Computed values

With r2SCAN meta-GGA, we obtain for SrSnO (space group #156) a formation energy of -1.73 eV atom⁻¹. With r2SCAN meta-GGA, we obtain for W3Sn2 (space group P-3m1) a formation energy of 0.07 eV atom⁻¹. With r²SCAN+rVV10, we obtain for TiP$_3$N$_6$ (space group #5) a formation energy of -0.71 eV atom⁻¹. Calculations on Ba$_3$LuSnTaO$_9$ (space group #156) with HSE06 hybrid DFT yield a formation energy of -2.94 eV atom⁻¹. With DFT (PBEsol), we obtain for NaSc2Ti2VN6 (space group P-3m1) a formation energy of -1.59 eV atom⁻¹. Calculations on NiBTe$_3$ (space group #58) with r²SCAN+rVV10 yield a formation energy of 0.07 eV atom⁻¹. Calculations on LiFe$_2$Ga$_4$ (space group #123) with r2SCAN meta-GGA yield a formation energy of -0.17 eV atom⁻¹. Calculations on Mg$_3$MoO$_6$ (space group #2) (spin polarisation off) with r²SCAN+U yield a formation energy of -2.61 eV atom⁻¹. Calculations on L12 Fe$_3$Al (space group #221) with r2SCAN meta-GGA yield a formation energy of -0.17 eV atom⁻¹. Measurements on Fe3Al (Fm-3m) find a formation enthalpy of -78 kJ/mol (assessed experimental data). With r²SCAN+rVV10, we obtain for La$_4$BiSbO$_{10}$ (space group #2) (spin polarisation off) a formation energy of -2.98 eV atom⁻¹. Calculations on TiVMoSe$_5$ (space group #147) with r²SCAN+rVV10 yield a formation energy of -1.02 eV atom⁻¹. With r2SCAN meta-GGA, we obtain for FeCo$_2$Zn (space group #225) a formation energy of -0.05 eV atom⁻¹. With r²SCAN+rVV10, we obtain for PtInS$_4$ (space group #10) a formation energy of -0.40 eV atom⁻¹. Calculations on Na$_3$AcBi$_2$Se$_6$ (space group #12) with r²SCAN+rVV10 yield a formation energy of -1.24 eV atom⁻¹. With r²SCAN+U, we obtain for triclinic FeMoO3 (space group P-1) a formation energy of -1.75 eV atom⁻¹. With r²SCAN+U, we obtain for Mn2IF3 (space group C2) a formation energy of -2.26 eV atom⁻¹.